Task: estimate the hybrid DFT (HSE06) result for MgZn$_3$STe$_3$ (space group No. 160).
Answer: calculated minimum direct band gap 2.098 eV

Task: estimate the DFT (PBEsol) result for wurtzite BeO (space group No. 186) (under uniaxial strain of -1.5% in the [0001] direction).
Answer: volume per atom 6.8 A^3/atom
As measured, unstrained BeO (P63mc) has a volume of 6.90 Å³/atom (diffraction).

Task: estimate the DFT (PBEsol) result for Ir8PdPt (space group P4/m).
Answer: B$_0$ 356 GPa

Task: estimate the DFT (r2SCAN) result for Hf$_2$TaIn (space group No. 123).
Answer: ΔE$_f$ -0.14 eV per atom

Task: estimate the DFT (r2SCAN) result for YCd$_2$SbO$_6$ (space group No. 146).
Answer: volume per atom 13.2 A^3/atom

Task: estimate the r²SCAN+D3(BJ) result for Hf$_5$S$_3$Se$_5$Te$_2$ (space group No. 156) (remark: without LO-TO splitting).
Answer: highest Γ-point phonon frequency 311 1/cm

Task: estimate the hybrid DFT (HSE06) result for Al2Ga2Sb3As (space group P3m1).
Answer: calculated electronic band gap 0.67 eV

Q: What does DFT (PBEsol) give for MgHgS2 (space group I41/amd)?
A: The average DOS within approximately ±0.2 eV of the Fermi level is 0.145 states/eV per atom.

Q: What does PET-MAD-S 1.6 (machine-learned potential) give for Ag$_2$HgSnS$_3$Te (space group No. 8) (remark: without LO-TO splitting)?
A: The highest Γ-point phonon frequency is 322 1/cm.

Q: What does CHGNet 0.3.0 (machine-learned potential) give for AlBN$_2$ (space group No. 160)?
A: The volume per atom is 8.2 A^3/atom.

Task: estimate the DFT (r2SCAN) result for B-type Sc$_2$O$_3$ (space group No. 12).
Answer: minimum optical phonon frequency ω$_{min}$ at the Γ point (imaginary modes negative) 120.3 1/cm, mean electronic dielectric constant ε$_∞$ 4.629 and isotropically averaged refractive index n(λ → ∞) 2.151
As measured, Sc2O3 (Ia-3) has an electronic permittivity of 3.96 (square of refractive index). As measured, Sc2O3 (cubic, Ia-3) has a refractive index of 1.9943 (at 589 nm).

Q: What does hybrid DFT (HSE06) give for Zr$_2$Te$_3$SeCl$_4$ (space group No. 8)?
A: The longest Se–neighbour distance in the first coordination sphere is 3.120 Å.

Task: estimate the DFT (r2SCAN) result for BaSiP$_2$O$_8$ (space group No. 12) ([010] axis strained by -3%, remaining dimensions unchanged).
Answer: mean NN distance 1.642 Å, shortest Ba–X distance (X in the first shell) 2.747 Å and longest Ba–neighbour distance in the first coordination sphere 2.918 Å

Task: estimate the DFT (PBEsol) result for CaMo$_2$O$_5$ (space group No. 11) ((100) in-plane biaxial strain of -1.5%) (remark: doubtful: it relaxed to a cell whose proportions differ from the given one's by over 8%).
Answer: average DOS within approximately ±0.4 eV of the Fermi level 0.433 states/eV per atom, strain energy 4.598 meV atom⁻¹ and average in-plane normal stress (+ tensile, − compressive) -3.930 GPa

Task: estimate the WC result for LaZnCd (space group No. 194).
Answer: average DOS within approximately ±0.4 eV of the Fermi level 0.884 states/eV per atom

Task: estimate the PET-OMat-S (machine-learned potential) result for ScZrRuFe (space group No. 216) ((001) in-plane biaxial strain of -2.25%).
Answer: minimum optical phonon frequency ω$_{min}$ at the Γ point (imaginary modes negative) 173.1 1/cm